Ge7Si3 (space group R3m) / GFN1-xTB (tight binding) / G$_{VRH}$: 37.26 GPa / E$_{Hill}$: 95.60 GPa / C11: 128.1 GPa / C12: 49.03 GPa / C13: 43.29 GPa
diamond-cubic germanium, 2.5 GPa / LDA / calculated lowest direct bandgap: 0.624 eV
aluminum nitride (AlN) (space group F$\bar{4}$3m, #216), +1.5% isotropic strain within the (111) plane / MEAM (force field) / strain-induced change in total energy: 5.322 meV/atom / half-trace of the in-plane stress tensor (compression negative): 5.348 GPa
AlGaAsSb (space group R3m, #160), (0001)-plane biaxial strain: +2.4%, cell clamped out of plane / PET-OMAD-S (machine-learned potential) / strain-induced change in total energy: 11.71 meV/atom / half-trace of the in-plane stress tensor (compression negative): 2.845 GPa
L10 NiFe (space group P4/mmm), at 1.5 GPa / GGA-PBE / electronic density of states near the Fermi level (within about 0.2 eV): 0.629 states/eV per atom / average v$_{F}$: 4.611 10⁵ m/s / spin polarisation of the electronic states near the Fermi level: -43.29 % / largest local spin magnetic moment μ$_{spin}$: 2.638 μ_B; vs observed: NiFe (alloy, Fm-3m) at ambient pressure: ordered moment = 2.6 μB (for Fe, neutron diffuse scattering)
Co$_{4}$Fe$_{7}$Mo$_{6}$C$_{5}$ (space group C2/m, #12) / GGA-PBE / largest local spin magnetic moment μ$_{spin}$: 2.220 μ_B
Al$_{2}$Au$_{2}$Pr (space group P4/nmm, #129), +0.75% isotropic strain within the (110) plane / GGA-PBEsol / ε$_{⊥}$ (normal to the (110) plane): -1.037 %
cubic zirconia (space group Fm$\bar{3}$m, #225) / LDA / hole effective mass m$_{h}$* harmonically averaged over directions: 0.705 mₑ
Al$_{2}$InSc$_{3}$N$_{6}$ (space group Cm, #8) / r²SCAN (remark: doubtful) / hole effective mass m$_{h}$* harmonically averaged over directions: 1.799 mₑ
Fe$_{2}$RbSe$_{3}$ (space group Cmcm, #63), using the CsFe$_{2}$Se$_{3}$ cell parameters / r²SCAN / calculated energy band gap: 0.00 eV
Mg5Se4Te (space group I-4m2) / GGA-PBE (remark: doubtful: it includes the strain energy of another functional's geometry) / E$_{f}$: -1.15 eV/atom
Ti$_{2}$LaKO$_{6}$ (space group P4/mmm, #123) / PBE+U / calculated energy band gap: 2.33 eV
FeAuTe$_{2}$ (space group Cm, #8), +4.5% uniaxial deformation along [100] / SevenNet-0 (machine-learned potential) (remark: doubtful) / strain-induced change in total energy: 4.343 meV/atom / uniaxial stress (+ tensile, − compressive): 1.024 GPa
Cu2InAlO4 (space group C2/m), +0.5% biaxial strain in the (001) plane / GGA-PBEsol / wavenumber of the lowest-lying optical phonon at the Brillouin zone centre (negative if imaginary): 105.3 cm^-1
Cu$_{3}$NiPt$_{2}$ (space group Cm, #8), (001)-plane biaxial strain: -3%, cell clamped out of plane / GGA-PBEsol (remark: doubtful: the average over energy may be far from the value at the Fermi level itself, and can even change the other way) / electronic density of states near the Fermi level (within about 0.2 eV): 0.682 states/eV per atom
wurtzite indium nitride / GGA-PBE / wavenumber of the lowest-lying optical phonon at the Brillouin zone centre (negative if imaginary): 83.70 cm^-1
lanthanum lutetium oxide (LaLuO$_{3}$) (space group P3m1, #156) / GGA-PBE (remark: doubtful) / hole effective mass m$_{h}$* harmonically averaged over directions: 2.170 mₑ
GeSi3 (space group Pm), -1.5% biaxial strain in the (001) plane / Tersoff (force field) / V/N: 20.2 Å3/atom
ZnPdTaZr (space group P4mm, #99) / MACE-MPA-0 (machine-learned potential) / E$_{f}$: -0.19 eV/atom
VAlO$_{3}$ (space group Pm$\bar{3}$m, #221) / GGA-PBEsol (remark: without LO-TO splitting) / top zone-centre optical mode: 905 cm^-1
cesium dibromochloride (CsBr$_{2}$Cl) (space group P4/mmm, #123) / PET-MAD-S 1.6 (machine-learned potential) (remark: without LO-TO splitting) / top zone-centre optical mode: 262 cm^-1
BiGaSe2Te (space group R3m) / PBE+D3(BJ) / V/N: 26.0 Å3/atom
Al$_{6}$Sb$_{5}$As (space group Pm, #6), -1.5% uniaxial deformation along [100] / GGA-PBEsol / length of lattice vector a: 7.342 angstrom / b lattice parameter: 4.331 angstrom / lattice parameter c: 10.56 angstrom / ρ: 4.181 g cm⁻³ / average distance from each atom to its closest neighbor: 2.593 angstrom / shortest Al–neighbor distance in the first coordination shell: 2.484 angstrom
silicon carbide (SiC) (space group P6$_{3}$/mmc, #194) / GGA-PBEsol / V/N: 8.3 Å3/atom; vs observed: SiC (51-layer polytype, R3m): volume = 10.34 Å³/atom (diffraction)
WGeSi (space group C2/m, #12), (010)-plane biaxial strain: +2.4%, cell clamped out of plane / GGA-PBEsol / electronic density of states near the Fermi level (within about 0.4 eV): 0.234 states/eV per atom / strain-induced change in total energy: 24.86 meV/atom / half-trace of the in-plane stress tensor (compression negative): 10.98 GPa
AgLi$_{3}$ (space group Fm$\bar{3}$m, #225) / BLYP / electronic density of states near the Fermi level (within about 0.2 eV): 0.373 states/eV per atom / average v$_{F}$: 7.589 10⁵ m/s
MgSO4 (space group Cmcm), +2.4% uniaxial strain along [010], other dimensions held / GGA-PBEsol / average distance from each atom to its closest neighbor: 1.571 angstrom / shortest O–neighbor distance in the first coordination shell: 1.461 angstrom / longest O bond length in the first coordination shell: 1.509 angstrom
Li$_{2}$NF (space group P$\bar{6}$m2, #187), 5 GPa / GGA-PBEsol / electronic density of states near the Fermi level (within about 0.2 eV): 0.101 states/eV per atom
chromium thiophosphate (CrPS$_{4}$) (space group C2/m, #12), ↑↓↑↓ spin stacking of (110) planes / HSE06 / magnetization M: 0.00 μB/atom
Ga$_{2}$Ta (space group P6/mmm, #191) / GGA-PBEsol / electronic density of states near the Fermi level (within about 0.2 eV): 0.529 states/eV per atom / average v$_{F}$: 4.462 10⁵ m/s
Ni4N (space group P-43m), +1% biaxial strain in the (001) plane / GGA-PBEsol / V/N: 10.3 Å3/atom
TiCaO$_{2}$Se (space group P3m1, #156) / GGA-PBE / hole effective mass m$_{h}$* harmonically averaged over directions: 0.574 mₑ / G$_{VRH}$: 38.25 GPa / E$_{Hill}$: 101.8 GPa / C11: 138.2 GPa / C12: 92.66 GPa